Simulation summary

Compound & Space group & Case & lab value & Theory & Remark & Highest-frequency Γ mode without LO–TO splitting [cm-1] \\
\hline
rock-salt hafnium nitride & - & (001)-plane biaxial strain: -1.5%, cell clamped out of plane & - & PET-OMat-S (machine-learned potential) & without LO-TO splitting & 517 \\
wurtzite aluminum nitride & No. 186 & biaxial ε$_∥$ = +0.75%, (0001) plane & AlN (F-43m): highest zone-centre phonon 646 cm⁻¹ (film, infrared spectroscopic ellipsometry) & DFT-PBE & without LO-TO splitting & 702 \\
CuCsClI & No. 123 & - & - & DFT-PBEsol & without LO-TO splitting & 282 \\
wurtzite indium nitride & - & (10$\bar{1}$0)-plane biaxial strain: +1.5%, cell clamped out of plane & InN (F-43m): highest zone-centre phonon 457 cm⁻¹ (film, Raman scattering) & PET-OMat-S (machine-learned potential) & without LO-TO splitting & 508 \\
C (carbon) & - & two-dimensional crystal & - & DFT-PBE & without LO-TO splitting & 1571 \\
zinc-blende aluminum arsenide & - & biaxial ε$_∥$ = -2%, (001) plane & unstrained AlAs (zinc blende, F-43m): highest zone-centre phonon 363 cm⁻¹ (Raman) & LAK & without LO-TO splitting & 374 \\
zinc-blende gallium arsenide & No. 216 & - & highest zone-centre phonon 269 cm⁻¹ (far-infrared ellipsometry) & vdW-DF-C09 & without LO-TO splitting & 266 \\
InGa3S4 & P3m1 & - & - & PBE+D3(BJ) & without LO-TO splitting & 345 \\
As$_3$GaN$_4$ & No. 156 & - & - & PET-MAD-S 1.6 (machine-learned potential) & without LO-TO splitting & 872 \\
CdCr$_2$SiO$_6$ & No. 164 & - & - & MACE-MPA-0 (machine-learned potential) & doubtful: it relaxed to a cell whose proportions differ from the given one's by over 8%; without LO-TO splitting & 735 \\
rock-salt indium arsenide & No. 225 & - & InAs (F-43m): highest zone-centre phonon 216.3 cm⁻¹ (Raman line scan) & DFT-PBEsol & without LO-TO splitting & 125 \\
ZrS$_2$ (zirconium disulfide) & - & two-dimensional crystal & - & DFT-r2SCAN & without LO-TO splitting & 347 \\
AgP$_2$ (silver diphosphide) & No. 14 & shear strain of +3% between the [001] and [010] directions & - & SevenNet-0 (machine-learned potential) & without LO-TO splitting & 346 \\
Cd$_6$S$_3$Se$_2$Te & No. 8 & - & - & Stillinger-Weber (force field) & without LO-TO splitting & 368 \\
LaCuOSe (lanthanum copper oxyselenide) & No. 129 & - & - & DFT-PBEsol & without LO-TO splitting & 437 \\
ordered Hf$_{0.75}$Zr$_{0.25}$N & No. 65 & - & - & MACE-MPA-0 (machine-learned potential) & without LO-TO splitting & 492 \\